[r²SCAN] YRuO3 (space group Pnma): largest atomic moment = 0.58 μB, magnetisation = 0.00 T, lead of parallel spins over the best other order = -9 meV per magnetic atom [measured: ordered moment 0.33 μB (for Ru, 1.7 K, neutron powder diffraction)]
[GGA-PBEsol] Mg₂Ni₄GeO₈ (space group I4/mmm): largest atomic moment = 1.30 μB, magnetisation = 0.00 T, lead of parallel spins over the best other order = -285 meV per magnetic atom
[r²SCAN] Cu4TiTe4 (space group Amm2): largest atomic moment = 0.43 μB, magnetisation = 0.02 T, size of the spin polarisation at Fermi level = 62 %, lead of parallel spins over the best other order = 3 meV per magnetic atom
[GGA-PBE] Sc₃TaCo₄ (space group Im3̄m): largest atomic moment = 0.81 μB, magnetisation = 0.21 T, size of the spin polarisation at Fermi level = 62 %, lead of parallel spins over the best other order = 34 meV per magnetic atom
[r²SCAN] Zr2Co3Ga (space group R-3m): largest atomic moment = 1.58 μB, magnetisation = 0.00 T, size of the spin polarisation at Fermi level = 0.0 %, lead of parallel spins over the best other order = -5 meV per magnetic atom
[r2SCAN+U] NiCr₂TiO₆ (space group R3): largest atomic moment = 2.47 μB, magnetisation = 0.47 T, lead of parallel spins over the best other order = -23 meV per magnetic atom
[r²SCAN] La2MgMnNi8 (space group P-4m2): largest atomic moment = 4.25 μB, magnetisation = 0.43 T, size of the spin polarisation at Fermi level = 70 %, lead of parallel spins over the best other order = 34.5 meV per magnetic atom
[r2SCAN+U] MnFeO₂ (space group I4̄2d): largest atomic moment = 4.00 μB, magnetisation = 0.23 T, lead of parallel spins over the best other order = -169 meV per magnetic atom
[r2SCAN+U] TlFe₂F₇ (space group Pmc2₁): largest atomic moment = 4.04 μB, magnetisation = 0.00 T, lead of parallel spins over the best other order = -105 meV per magnetic atom
[HSE] Cs₂MgMnF₆ (space group P4/mmm): largest atomic moment = 4.31 μB, magnetisation = 0.00 T, lead of parallel spins over the best other order = -8 meV per magnetic atom
[r²SCAN] Y₁₂Fe₂Cu₂Ag₃ (space group Immm) (remark: the magnetic order is undecided): largest atomic moment = 2.08 μB, magnetisation = 0.00 T, size of the spin polarisation at Fermi level = 0.0 %, lead of parallel spins over the best other order = -1.7 meV per magnetic atom
[r2SCAN+rVV10] KFeS₂ (space group C2/c): largest atomic moment = 3.21 μB, magnetisation = 0.00 T, lead of parallel spins over the best other order = -547 meV per magnetic atom [measured: ordered moment 2.43 μB (for Fe)]
[r2SCAN+U+rVV10] CsMnWBr₆ (space group Pmma): largest atomic moment = 4.53 μB, magnetisation = 0.00 T
[r²SCAN] CeNiIrH₂ (space group P6₃/mmc) (remark: the magnetic order is undecided): largest atomic moment = 0.89 μB, magnetisation = 0.17 T, size of the spin polarisation at Fermi level = 79 %, lead of parallel spins over the best other order = 4 meV per magnetic atom
[r²SCAN] U₄BN₄ (space group Cmcm): largest atomic moment = 1.56 μB, magnetisation = 0.00 T, size of the spin polarisation at Fermi level = 0.0 %, lead of parallel spins over the best other order = -7 meV per magnetic atom
[r2SCAN+U] cubic K₂CrF₆ (remark: the magnetic order is undecided): largest atomic moment = 1.62 μB, magnetisation = 0.17 T, lead of parallel spins over the best other order = 0.0 meV per magnetic atom